At the r2SCAN+rVV10 shifted to the HSE06 gap level, CsLiPaSe3 [Cmcm, no. 63] shows a n (E ∥ a, λ = 589 nm) of 2.34, a RI at 589 nm (along b) of 2.15 and a refractive index nc at 589 nm of 2.29.

According to r2SCAN+rVV10 shifted to the HSE06 gap, C14H13NOS [P21, no. 4] has a principal refractive index at 589 nm (axis inclined 33° to c) of 1.81, an index of refraction at 47° to the a-axis for a wavelength of 589 nm of 1.83 and a RI at 589 nm (along b) of 1.89.

According to r2SCAN+U+rVV10 shifted to the HSE06 gap, AuTiF6 [C2/m, no. 12] has an index of refraction at 41° to the a-axis for a wavelength of 589 nm of 1.70, a principal refractive index at 589 nm (axis inclined 19° to c) of 1.86 and a RI at 589 nm (along b) of 1.87.

According to r2SCAN+rVV10 shifted to the HSE06 gap, Li2BaGeSe3S [Cm, no. 8] has a principal refractive index at 589 nm (axis inclined 11° to c) of 2.36, an index of refraction at 52° to the a-axis for a wavelength of 589 nm of 2.39 and a RI at 589 nm (along b) of 2.42.

At the r2SCAN shifted to the HSE06 gap level, Na2Zn3Cl8 [R-3m, no. 166] shows a refractive index at 589 nm (E ⊥ c) of 1.78 and a refractive index nc at 589 nm of 1.76.

At the r2SCAN shifted to the HSE06 gap level, Cu2O(SeO4) [C2/m, no. 12] shows a principal refractive index at 589 nm (axis inclined 9° to c) of 1.99, a RI at 589 nm (along b) of 2.06 and a refractive index nearly perpendicular to (100) at a wavelength of 589 nm of 2.13.

At the r2SCAN+rVV10 shifted to the HSE06 gap level, Cs6Po2O [P-3m1, no. 164] shows a refractive index at 589 nm (E ⊥ c) of 2.31 and a refractive index nc at 589 nm of 2.37.

At the r2SCAN+rVV10 shifted to the HSE06 gap level, Ba8As5Cl [I-4, no. 82] shows a refractive index at 589 nm (E ⊥ c) of 3.66 and a refractive index nc at 589 nm of 3.68.

At the r2SCAN+rVV10 shifted to the HSE06 gap level, CsLiTlBr3 [P21/m, no. 11] shows an index of refraction at 7° to the a-axis for a wavelength of 589 nm of 1.79, a RI at 589 nm (along b) of 1.82 and a refractive index at 589 nm nearly normal to the ab plane of 1.84.

At the r2SCAN+rVV10 shifted to the HSE06 gap level, ordered ZnSnSb0.5As1.5 [C2, no. 5] shows an index of refraction at 15° to the a-axis for a wavelength of 589 nm of 4.31, a principal refractive index at 589 nm (axis inclined 41° to c) of 4.57 and a RI at 589 nm (along b) of 4.70.

At the r2SCAN+rVV10 shifted to the HSE06 gap level, Rb3TbSb2Te6 [C2/m, no. 12] shows a refractive index along c* at a wavelength of 589 nm of 3.44, a n (E ∥ a, λ = 589 nm) of 5.84 and a RI at 589 nm (along b) of 6.07.

At the r2SCAN shifted to the HSE06 gap + SOC level, KTl(HF2)2 [I422, no. 97] shows a refractive index at 589 nm (E ⊥ c) of 1.61 and a refractive index nc at 589 nm of 1.60.

At the r2SCAN+rVV10 shifted to the HSE06 gap level, LaAgSnTe3 [P21/m, no. 11] shows an index of refraction at 44° to the a-axis for a wavelength of 589 nm of 4.32, a RI at 589 nm (along b) of 4.63 and a principal refractive index at 589 nm (axis inclined 32° to c) of 5.01.

At the r2SCAN+U shifted to the HSE06 gap level, MgMoF5 [P21/c] shows a refractive index nearly perpendicular to (100) at a wavelength of 589 nm of 1.53, a principal refractive index at 589 nm (axis inclined 5° to c) of 1.54 and a RI at 589 nm (along b) of 1.55.

According to r2SCAN+rVV10 shifted to the HSE06 gap, MgHfCl6 [P-31c] has a refractive index at 589 nm (E ⊥ c) of 1.86 and a refractive index nc at 589 nm of 1.84.

At the r2SCAN shifted to the HSE06 gap level, ordered K0.5Li0.5VO3 [C2/c, no. 15] shows a principal refractive index at 589 nm (axis inclined 17° to c) of 1.85, a RI at 589 nm (along b) of 1.92 and an index of refraction at 38° to the a-axis for a wavelength of 589 nm of 1.97.

According to r2SCAN shifted to the HSE06 gap, CeEr3S6 [P21/m, no. 11] has a principal refractive index at 589 nm (42° from b) of 2.42, an index of refraction at 39° to the a-axis for a wavelength of 589 nm of 2.49 and a principal refractive index at 589 nm (axis inclined 34° to c) of 2.51.

According to r2SCAN shifted to the HSE06 gap, CdGa2SiO6 [C2/c, no. 15] has an index of refraction at 11° to the a-axis for a wavelength of 589 nm of 1.77, a RI at 589 nm (along b) of 1.79 and a principal refractive index at 589 nm (axis inclined 14° to c) of 1.80.

According to r2SCAN+rVV10 shifted to the HSE06 gap, MoTe2 [P63mc] has a refractive index at 589 nm (E ⊥ c) of 5.02 and a refractive index nc at 589 nm of 4.17. As measured, MoTe2 (2H, P63/mmc) has a refractive index of 4.84 (at 1550 nm, in the basal plane, spectroscopic ellipsometry) and a refractive index of 3.3 (at 1550 nm, along c, spectroscopic ellipsometry).

According to r2SCAN+rVV10 shifted to the HSE06 gap, Rb3Y3TiSe8 [R-3m, no. 166] has a refractive index at 589 nm (E ⊥ c) of 2.85 and a refractive index nc at 589 nm of 2.53.

At the r2SCAN shifted to the HSE06 gap + SOC level, Bi2TeSCl2 [P3m1, no. 156] shows a refractive index at 589 nm (E ⊥ c) of 3.48 and a refractive index nc at 589 nm of 2.99.

According to r2SCAN+rVV10 shifted to the HSE06 gap, Tl2ZrBr5F [I4mm, no. 107] has a refractive index at 589 nm (E ⊥ c) of 2.17 and a refractive index nc at 589 nm of 2.14.

At the r2SCAN+rVV10 shifted to the HSE06 gap level, Ba8RhAs3Br4 [R-3m, no. 166] shows a refractive index at 589 nm (E ⊥ c) of 3.59 and a refractive index nc at 589 nm of 3.21.

At the r2SCAN+rVV10 shifted to the HSE06 gap level, Sr2Ca2BiSbO [I4mm, no. 107] shows a refractive index at 589 nm (E ⊥ c) of 3.29 and a refractive index nc at 589 nm of 3.19.